Crystal; Symmetry; Case; Theory; Remark; Result; experiment
Cs3AuTe; P63/mmc; -; PET-OMAD-S (machine-learned potential); -; volume 60.7 Å³ per atom; -
aluminium telluride; P3̄m1; -; DFT (LDA); -; density of states within about 0.2 eV of the Fermi level 0.327 states/eV per atom; -
Al2PSb; R3m; -2% biaxial strain in the (0001) plane; DFT-PBE; -; volume 24.5 Å³ per atom; -
Ge₃Si₇; Cm; +2.4% uniaxial strain along [100], other dimensions held; PET-OMAD-S (machine-learned potential); -; "energy relative to the unstrained cell 5.550 meV/atom; uniaxial stress, positive in tension 3.503 GPa"; -
Chevrel-phase LiMo6Se8; R-3; -1.5% biaxial strain in the (0001) plane; DFT-PBEsol; -; volume 19.3 Å³ per atom; -
Ir3HgN; Pm-3m; -; PET-OMat-S (machine-learned potential); -; energy of formation 0.72 eV per atom; -
InHfBaGe₂; Cmmm; -; PET-OMAD-S (machine-learned potential); -; lowest optical phonon at the zone centre (negative if imaginary) 29.67 cm⁻¹; -
CrCoSeTe; -; sheet; DFT (LDA); -; energy of formation 0.00 eV per atom; -
Si; Ia-3; +2% biaxial strain in the (001) plane, other dimensions held; SCC-DFTB (tight binding); -; "energy relative to the unstrained cell 11.07 meV/atom; mean in-plane stress, positive in tension 4.581 GPa"; -
Zn₂SSe; P3m1; -2.25% uniaxial strain along [0001], other dimensions held; Stillinger-Weber (force field); -; "energy relative to the unstrained cell 5.179 meV/atom; uniaxial stress, positive in tension -3.478 GPa"; -
Pb₃PSb; P2; P2 order; rSCAN; -; computed band gap 0.00 eV; -
CuAl3; P4/mmm; -; DFT-PBEsol; -; volume 14.7 Å³ per atom; -
Zr₂GeSiO₈; P3; -0.75% uniaxial strain along [11-20]; rigid-ion Morse (force field); -; volume 25.3 Å³ per atom; -
ZrTi3O8; P1; +1% biaxial strain in the (001) plane, other dimensions held; DFT-PBE; -; "mean distance to the nearest neighbour 1.930 Å; shortest distance from O to its first shell of neighbours 1.860 Å; longest distance from O to its first shell of neighbours 2.188 Å"; -
Zr₃Si₃N₈; R3; -; PET-OMAD-S (machine-learned potential); without LO-TO splitting; top optical phonon 879 cm⁻¹; -
Co₃Pt₂PdO₆; C2/m; +2.4% biaxial strain in the (001) plane; DFT-PBEsol; -; "energy relative to the unstrained cell 14.15 meV/atom; mean in-plane stress, positive in tension 9.292 GPa"; -
18R-zinc sulphide; -; +1% biaxial strain in the (0001) plane; PET-MAD-S 1.6 (machine-learned potential); -; volume 19.9 Å³ per atom; unstrained ZnS (10-layer polytype, P63mc): volume = 19.76 Å³/atom (diffraction)
Sn₂Cu₃Au₃; Amm2; -3% uniaxial strain along [010]; DFT-r2SCAN; -; "lattice constant a 4.314 Å; lattice constant b 5.979 Å; lattice constant c 10.51 Å; density 12.48 g/cm³; mean distance to the nearest neighbour 2.664 Å; shortest distance from Sn to its first shell of neighbours 2.747 Å"; -
quartz (silicon dioxide); P3₂21; +2% biaxial strain in the (0001) plane, other dimensions held; WC; -; computed band gap 5.63 eV; unstrained SiO2 (P3121): band gap = 8.6 eV (XPS valence edge plus core-level electron energy loss onset)
In₂B₂PBi₃; Pmm2; -; PET-MAD-S 1.6 (machine-learned potential); doubtful: it relaxed to a cell whose proportions differ from the given one's by over 8%; lowest optical phonon at the zone centre (negative if imaginary) 15.85 cm⁻¹; -
Y₂SSe₂; P6̄m2; -; DFT-PBE; -; mean electron mass 0.83 electron masses; -
V4GaSe8; F-43m; on the lattice of V4GaS8; DFT-r2SCAN; -; density of states within about 0.4 eV of the Fermi level 0.638 states/eV per atom; -
stannic oxide; P4₂/nmc; -; DFT-HSE06; -; computed band gap 2.62 eV; SnO2 (rutile, P42/mnm): band gap = 3.7 eV
Zn₄S₃Se; P3m1; -1% biaxial strain in the (0001) plane; DFT-PBE; -; strain normal to the (0001) plane 0.596 %; -
GeSn₂S₃Se₃; P3m1; -; rev-vdW-DF2; -; energy of formation -0.34 eV per atom; -
rock-salt indium(III) nitride; -; -; r²SCAN+SOC; -; volume 12.6 Å³ per atom; InN (P63mc): volume = 15.39 Å³/atom (diffraction)
Bi2Te2Se; -; sheet, +1% biaxial strain in its plane; DFT-PBEsol; without LO-TO splitting; top optical phonon 156 cm⁻¹; -
In₅AsSb₄; P4/mmm; -; PET-OMAD-S (machine-learned potential); -; lowest optical phonon at the zone centre (negative if imaginary) -26.03 cm⁻¹; -
ZnCo; P6̄m2; +2.25% biaxial strain in the (0001) plane; CHGNet 0.3.0 (machine-learned potential); -; volume 12.7 Å³ per atom; -
hexagonal-diamond germanium; P6₃/mmc; started as lonsdaleite; DFT-r2SCAN; -; volume 22.9 Å³ per atom; Ge (Fd-3m): volume = 22.64 Å³/atom (298 K, diffraction)
ReW₂NbS₈; Pmm2; -; DFT-PBEsol; doubtful: it includes the strain energy of another functional's geometry; energy of formation -1.02 eV per atom; -
MnCdCl₄; -; two-dimensional crystal, +1% uniaxial strain in its plane, at right angles to a shortest lattice vector; DFT-PBEsol; -; electron affinity 4.39 eV; -